Simulation summary

Task: estimate the PBEsol result for Nb₆CP₅ [P2/m].
Answer: average P-site bond length (6 nearest neighbors) 2.539 Å

Task: estimate the PBEsol result for cubic strontium titanium trioxide [Pm-3m] (+0.75% biaxial strain in the (001) plane).
Answer: volume 12 Å³ per atom
When unstrained SrTiO3 (Pm-3m) is measured, the volume is 11.91 Å³/atom (diffraction).

Task: estimate the GLLB-SC result for AlN [F-43m] (+2% biaxial strain in the (111) plane, other dimensions held).
Answer: reciprocal of the direction-averaged inverse hole effective mass 0.716 m0

Q: What does MACE-MPA-0 (machine-learned potential) give for elemental iron (Fe) [Fm-3m]?
A: The Hill shear modulus is 75.62 GPa, the polycrystalline Young's modulus (Hill) is 162.4 GPa, the c11 is 113.9 GPa, the c12 is 38.37 GPa, the c44 is 120.0 GPa and the Poisson's ratio (Hill) is 0.074.
In experiments on Fe (Im-3m), the Poisson's ratio is 0.293 (293 K, soft). In experiments on Fe (alpha, bcc, Im-3m), the shear modulus is 80.26 GPa. In experiments on Fe (bcc, Im-3m), the Young's modulus is 200 GPa (298 K).

Task: estimate the r2SCAN result for Ga₂AlP₂As [P3m1].
Answer: CBM effective mass 0.38 m0

Q: What does PBE give for GaAl₃N₄ [P3m1]?
A: The CBM effective mass is 0.27 m0.

Task: estimate the PBE result for NbPtSe₄ [P2/m].
Answer: electronic density of states near the Fermi level (within about 0.2 eV) 0.564 states/eV per atom

Task: estimate the r2SCAN+D3(BJ) result for Al2B4N5P [P3m1] (at 1.5 GPa).
Answer: volume 12 Å³ per atom